Within r2SCAN0+SOC, ordered CdS0.75Se0.25 [P3m1] is found to have a calculated E_g^dir of 2.539 eV.
Bi2WO6 [Aea2] (under 2 GPa) was studied in DD-PBE0+SOC, where its calculated E_g^dir equals 3.258 eV.
LiTlZrF6 [P312] (+3% (0001) biaxial strain, out-of-plane dimension fixed) was studied in PBEsol0, where its calculated E_g^dir equals 7.832 eV.
In experiments on ZnGa2GeN4 (alloy, P63mc), the band gap is 3.02 eV. ZnGa2GeN4 [Pmm2] was studied in hybrid DFT (HSE06), where its calculated E_g^dir equals 1.796 eV.
NaInCl4 [I-4] was studied in GW (G0W0@HSE06), where its calculated E_g^dir equals 7.271 eV.
Within DFT (r2SCAN), PbSnSeTe [Amm2] (+2% biaxial strain parallel to (010)) (remark: doubtful: the gap is so narrow that the bands may be crossed or inverted) is found to have a calculated E_g^dir of 0.696 eV.
Within r2SCAN+SOC, CsZnTlF4 [I4mm] (+3% uniaxial strain parallel to [001]) is found to have a calculated E_g^dir of 4.544 eV.
ordered Ga0.75Al0.25P0.25As0.75 [R3m] (+2.4% (11-20) biaxial strain, out-of-plane dimension fixed) was studied in hybrid DFT (HSE06), where its calculated E_g^dir equals 1.348 eV, its strain energy per atom equals 14.41 meV/atom and its average of the two in-plane principal stresses (tension taken as positive) equals 4.097 GPa.